Simulation summary

- monoclinic aluminum gallium nitride (AlGa2N3) in Cm: DFT-PBEsol calculated smallest valence-to-conduction band gap at the same k-point 2.539 eV [observed: AlGa2N3 (alloy, P63mc): band gap 4.09 eV (film, photoluminescence peak)]
- orthorhombic chromium oxide (CrO3) in Ama2: DFT-PBE (remark: doubtful: the k-points may have missed a band edge, or a crossing of bands) effective mass of electrons 6.85 m_e
- L10 PtNi in P4/mmm, ferromagnetic order: DFT (r2SCAN) total magnetic moment per atom 0.6 Bohr magnetons per atom [observed: PtNi (disordered, Fm-3m): saturation moment per atom 0.25 μB (disordered, vibrating sample magnetometer)]
- tetragonal barium zirconium titanium oxide (Ba3ZrTi2O9) in P4/mmm, (001)-plane biaxial strain: -3.6%: PET-OMAD-S (machine-learned potential) strain energy 40.95 meV per atom, ⟨σ∥⟩ (tension positive) -14.78 GPa
- MgMnO2 in I41/amd: PBE+U lattice constant a 6.195 Å, lattice parameter c 8.738 Å
- rhombohedral zirconium tin nitride (Zr3Sn3N8) in R3: PET-OMat-S (machine-learned potential) atomic volume 16 A^3/atom
- hcp Cu: MACE-MPA-0 (machine-learned potential) Voigt–Reuss–Hill shear modulus 46.21 GPa, polycrystalline Young's modulus (Hill) 124.0 GPa, total-energy difference E − E_I4/mmm -30.13 meV per atom, isotropic Poisson ratio (VRH) 0.341, speed of sound (longitudinal, polycrystalline) 4.680 km/s, transverse sound velocity vt of the polycrystalline aggregate 2.297 km/s [observed: Cu (Fm-3m): shear modulus 46 GPa (298 K, annealed), longitudinal speed of sound 4.62 km/s (ultrasonic), transverse speed of sound 2.27 km/s (298 K); Cu (fcc, Fm-3m): Young's modulus 130 GPa (298 K), Poisson's ratio 0.35]
- Pb2Ge5C in P3m1: TPSS DOS within ~0.2 eV of EF 0.290 states/eV per atom
- cubic W3Ni intermetallic in Pm-3m: DFT-PBE DOS within ~0.2 eV of EF 0.767 states/eV per atom, average electron speed at the Fermi level 5.424 10⁵ m/s
- trigonal barium cadmium phosphide (BaCd2P2) in P-3m1, (0001)-plane biaxial strain: -2.4%: HSE06@PBE calculated band gap 1.4 eV [observed: unstrained BaCd2P2 (P-3m1): band gap 1.46 eV (powder, photoluminescence)]
- AuVO2 in R-3m: PBE+D3(BJ) atomic volume 13 A^3/atom
- rhombohedral ruthenium manganese sulfide (RuMn3S8) in R-3: DFT (r2SCAN) (remark: doubtful: it includes the strain energy of another functional's geometry) formation energy from the elements -0.6 eV/atom